Simulation summary

Compound & Symmetry & System & Method & Remark & Result & lab value \\
\hline
Ni7Ge4 & P-6m2 & neutral missing nickel atom (site 1 of 4), 33-atom supercell & HSE06 & - & density of states within about 0.4 eV of the Fermi energy 0.377 states/eV per atom & - \\
ScRhAu2 & P4/mmm & tungsten incorporated on the scandium sublattice, 1-in-8 replacement & r2SCAN+SOC & - & density of states within about 0.4 eV of the Fermi energy 0.404 states/eV per atom & - \\
zirconium tritelluride (ZrTe3) & P2_1/m & - & r2SCAN+D3(BJ) & - & average volume per atom 29.3 A^3/atom & volume = 28.95 Å³/atom (293 K, diffraction) \\
TiCoNiZn & F-43m & (110) facet, 8.1 Å thick & r2SCAN+rVV10 & - & density of states within about 0.2 eV of the Fermi energy 0.664 states/eV per atom & - \\
V2S & P4/nmm & - & HSE06+D3(BJ) & - & density of states within about 0.4 eV of the Fermi energy 0.485 states/eV per atom & - \\
Sn3GeSi10 & Cm & neutral missing silicon atom (site 6 of 10), 42-atom supercell & r2SCAN+SOC & - & density of states within about 0.4 eV of the Fermi energy 0.182 states/eV per atom & - \\
Hg2Zn5Se7 & Imm2 & neutral Se vacancy (site 2 of 4), 28-atom cell & HSE06 & - & theoretical max. energy gap near EF 1.574 eV; theoretical occupied-unoccupied gap 1.574 eV & - \\
HfNb2IrO8 & Cmmm & (010) surface, 10.2 Å film & HSE06 & doubtful: the run may have ended in a false, metastable or unconverged electronic or spin state & work function 4.33 eV & - \\
In6TeS3Se2 & P3m1 & arsenic incorporated on the sulfur sublattice (site 2 of 3), 1-in-9 replacement & r2SCAN+D3(BJ) & - & energy of substitution 1.74 eV & - \\
BaMgBiH & P4/nmm & (100) surface, 4.7 Å film & HISS & - & theoretical minimum vertical band gap 1.749 eV & - \\
brownmillerite dicalcium aluminate & - & antimony incorporated on the calcium sublattice, 1-in-8 replacement & SevenNet-l3i5 (machine-learned potential) & - & energy of substitution 6.17 eV & - \\
Ca5Pd2Ge & Fmmm & - & r2SCAN+rVV10 & - & density of states within about 0.4 eV of the Fermi energy 0.497 states/eV per atom & - \\
orthorhombic iron disilicide & - & zirconium incorporated on the iron sublattice (site 2 of 2), 1-in-16 replacement & LDA & - & theoretical max. energy gap near EF 0.418 eV; theoretical occupied-unoccupied gap 0.418 eV & undoped FeSi2 (β, Cmce): band gap = 0.87 eV (pseudo-direct, approximate) \\
TeSe2 & C2/m & sheet, 2 layers & rVV10 & doubtful & directional harmonic mean hole mass ⟨1/mh*⟩⁻¹ 0.422 m_e & - \\
Hg2Zn3Se4Te & R3m & (010) surface, 8.4 Å film & r2SCAN & - & IP 5.66 eV & - \\
Cd6SSe5 & Cmmm & neutral missing cadmium atom (site 2 of 4), 24-atom supercell & HSE06 & - & density of states within about 0.4 eV of the Fermi energy 0.469 states/eV per atom & - \\
Cd2SnGeP4 & I-4 & (100) surface, 8.7 Å film & HSE06 & - & IP 5.27 eV & - \\
PtPdTe4 & C2/m & (110) facet, 11.9 Å thick & BEEF-vdW & - & work function 4.95 eV & - \\
C54 titanium digermanide & Fddd & - & WC & - & density of states within about 0.2 eV of the Fermi energy 0.369 states/eV per atom & - \\
HfCo4As2 & P4_2/mnm & - & r2SCAN & doubtful & heat of formation -0.35 eV atom⁻¹ & - \\
ZrCoGe & P4/nmm & (001) facet, 12.8 Å thick & r2SCAN & - & work function 2.97 eV & - \\
Ti3Cu & Pm-3n & neutral carbon interstitial, 32-atom supercell & r2SCAN & - & density of states within about 0.4 eV of the Fermi energy 1.028 states/eV per atom & - \\
BaAl2Te4 & P4/nbm & (101) surface, 13.1 Å film & HSE06 & - & surface energy per unit area 0.44 J m⁻² & - \\
Ga5P2Sb3 & Imm2 & (100) facet, 8.3 Å thick & PBEsol+D3(BJ) & doubtful: it includes the strain energy of another functional's geometry & surface energy per unit area 0.90 J m⁻² & - \\